Simulation summary

| Compound | Symmetry | Case | experiment | Method | Remark | Result |
|---|---|---|---|---|---|---|
| BiAuNi₂ (110) surface | Fm-3m, cubic | 4.4 Å film | - | DFT (PBE) | - | average DOS within approximately ±0.2 eV of the Fermi level 1.333 states/eV per atom |
| HfTaZr2Fe8 | P3m1 | - | - | RPBE | - | average DOS within approximately ±0.4 eV of the Fermi level 1.030 states/eV per atom; spin polarization near the Fermi level -11.39 %; maximum site-projected spin moment 1.668 Bohr magnetons |
| TiMo2WFe8 | P3m1 | - | - | PET-OMat-S (machine-learned potential) | - | G_H 87.59 GPa; Hill-averaged Young's modulus 223.7 GPa; single-crystal elastic constant C11 292.4 GPa; single-crystal elastic constant C12 95.98 GPa; single-crystal elastic constant C13 108.7 GPa; single-crystal elastic constant C33 291.1 GPa |
| MnP-type NiSi | Pnma, orthorhombic | - | - | vdW-DF-C09 | - | average DOS within approximately ±0.2 eV of the Fermi level 0.257 states/eV per atom |
| ordered Mg₀.₂₅Zn₀.₅Hg₀.₂₅Te | I-42m, tetragonal | - | - | DFT (PBE) | doubtful: it includes the strain energy of another functional's geometry | MgZn₃Te₄–MgHg₃Te₄ mixing energy (I-42m endmembers as reference) 5.641 meV per atom |
| ScInCu₂O₄ (11-20) surface | P-3m1, trigonal | 8.1 Å film | - | DFT (PBEsol) | - | conduction band minimum below the vacuum level 3.85 eV |
| SnSb2Se2Te2 | R3m | sheet, 1 layer | - | DFT-LDA | doubtful | E_vac − E_VBM 5.27 eV |
| chalcopyrite GaCuSe₂ | - | manganese on the copper site, under -1.6% of biaxial strain in the (001) plane, 1 in 8 | - | PET-OMat-S (machine-learned potential) | - | substitution energy E_sub 0.38 eV |
| In3GaP4 | P-4m2 | neutral P vacancy (next to 4 In), under +1.6% of biaxial strain in the (001) plane (on the ordered crystal's own axes), 32-atom cell | In0.75Ga0.25P (P63mc): band gap = 1.6 eV (nanostructure, 10 K, photoluminescence assigned to band-to-band emission) | DFT (PBE) | - | calculated largest eigenvalue gap in the neighborhood of the Fermi level 0.594 eV; calculated ε(lowest unoccupied) − ε(highest occupied) 0.000 eV |
| Zr₂HfCN₂ | P3m1, trigonal | neutral vacant zirconium site (next to 6 N), 24-atom cell | - | BLYP | - | average DOS within approximately ±0.4 eV of the Fermi level 0.189 states/eV per atom |
| Mg₂Sr Laves phase (10-10) surface | - | 16.7 Å film | - | WC | - | average DOS within approximately ±0.2 eV of the Fermi level 0.821 states/eV per atom |
| wurtzite ZnSe (10-10) surface | P6₃mc, hexagonal | 7.0 Å film | bulk ZnSe (wurtzite, P63mc): band gap = 2.8 eV (300 K, direct) | HSE06@PBE | - | calculated energy band gap 2.85 eV |